First-principles data

We ran DFT-r2SCAN on Zn2Ge2N3Cl3 in R3 and found that its mean atomic volume is 14.7 Å3/atom.
We ran DFT-PBEsol on Bi2S2Te in I4/mmm (at 2 GPa) and found that its mean atomic volume is 25.8 Å3/atom.
When intermetallic W3Mn3Pt2 in P-6m2 (biaxially strained by -3% in the (11-20) plane) is calculated with PET-OMat-S (machine-learned potential), the mean atomic volume is 13.7 Å3/atom.
When Cd4SSeTe2 in Pm (at a pressure of 2 GPa) is calculated with DFT-PBEsol, the mean atomic volume is 29.0 Å3/atom.
When NaLiBi2O6 (sodium lithium bismuth oxide) in Cmmm is calculated with DFT-PBE, the mean atomic volume is 13.7 Å3/atom.
We ran DFT-PBEsol on Sc2InN3 (scandium indium nitride) in Immm and found that its mean atomic volume is 11.7 Å3/atom.
When ZnS (zinc sulfide) in P6_3mc (P63mc symmetry prior to optimization) is calculated with PET-OMat-S (machine-learned potential), the mean atomic volume is 20.2 Å3/atom. Experimentally, it has a volume of 19.78 Å³/atom (16-layer polytype, diffraction).
When TiPtTe4 (titanium platinum telluride) in P2/m (at a pressure of 6 GPa) is calculated with PBE+D3(BJ), the mean atomic volume is 23.2 Å3/atom.